Cd3BeSe4 in I-42m was studied in SCAN0, where its cell volume per atom equals 24.9 A^3/atom.
Within HSE06, CeLiS2 in R-3m is found to have a magnetic moment per atom of 0.25 μ_B/atom.
Within B1WC, OsRbCsO2F4 in Cm ((001) in-plane biaxial strain of +1.5%) is found to have a calculated smallest direct gap of 2.943 eV.
PdMo2Nb3 in P4/mmm was studied in PET-MAD-S 1.6 (machine-learned potential) (remark: without LO-TO splitting), where its maximum zone-center phonon frequency (no LO-TO splitting) equals 243 cm^-1.
ZrHf2Sc9 in Immm (uniaxial strain ε = -2.25% along [010]) was studied in PBEsol, where its cell volume per atom equals 22.5 A^3/atom.
HfTiSe2Te2 in Pm (+0.5% biaxial strain in the (100) plane) was studied in r²SCAN+rVV10, where its near-Fermi-level density of states (DOS, window half-width ≈ 0.2 eV) equals 0.280 states/eV per atom, its E(ε) − E(0) equals 0.422 meV atom⁻¹ and its avg. in-plane stress (+ = tension) equals 0.575 GPa.
Within r²SCAN, CdMgLi2N2 in R3m is found to have an electron band mass of 0.16 mₑ.
Within PBEsol+D3(BJ), AlGa3P2Sb2 in P3m1 (using the Ga3AlP2As2 cell parameters) is found to have a near-Fermi-level density of states (DOS, window half-width ≈ 0.2 eV) of 0.049 states/eV per atom.
Within PBEsol, AgY2P2O in C2/m is found to have a Hill-averaged shear modulus GH of 45.33 GPa, a VRH Young's modulus of 118.1 GPa, a ν (Hill average) of 0.302, a longitudinal wave velocity of the polycrystalline aggregate of 5.342 km/s, a speed of sound (shear waves, polycrystal) of 2.844 km/s and a Debye characteristic temperature from elastic data of 361.3 K.
Within PBEsol, InAsO4 in I41/a is found to have an electron band mass of 0.19 mₑ.
Within HSE06, cubic perovskite OsBaO3 is found to have a calculated Eg of 0.00 eV. As measured, OsBaO3 (Pm-3m) has a band gap of 0 eV (a metal, no gap).
Mg4SrO5 in C2/m was studied in r²SCAN, where its E_form equals -2.82 eV atom⁻¹.
SeO3 in P21/c was studied in PET-OMat-S+D3(BJ) (machine-learned potential), where its cell volume per atom equals 15.4 A^3/atom. In the lab, SeO3 (P-421c) shows a volume of 15.32 Å³/atom (diffraction).
Rh6MgSi4 in P-6m2 was studied in r²SCAN+SOC, where its cell volume per atom equals 14.0 A^3/atom.
Within PBEsol, RbAsS2 in Cc ((010) in-plane biaxial strain of -1%) is found to have an E(ε) − E(0) of 0.753 meV atom⁻¹ and an avg. in-plane stress (+ = tension) of -0.395 GPa.
Ti3NbC4 in R-3m was studied in HSE06, where its frequency of the lowest Γ-point optical mode (negative values denote imaginary frequencies) equals 135.8 cm^-1.